crystal, space group, system, functional, remark, result, measured
Ti3TaO8, No. 10, -, DFT (PBE), -, magnetic moment 0.07 μB/atom, -
GeSi2N4, No. 11, "under biaxial strain of +2% in the (001) plane, other dimensions fixed", revPBE, -, theoretical band gap 3.10 eV, -
Mg4ZnS2Te3, Cm, on the lattice of Cd4ZnS2Te3, SCAN, -, hole mass (harmonic mean over directions) 0.397 m_e, -
LiCoF4, No. 14, uniaxially strained by -1% along [100], DFT (r2SCAN), not the ground state, "largest spin moment on one atom 3.053 μB; energy relative to the unstrained cell 0.197 meV/atom; uniaxial stress, positive in tension -0.650 GPa", "LiCoF4 (P21/c): ordered moment = 3.62 μB (for Co, at 2 K, by neutron diffraction, on a powder)"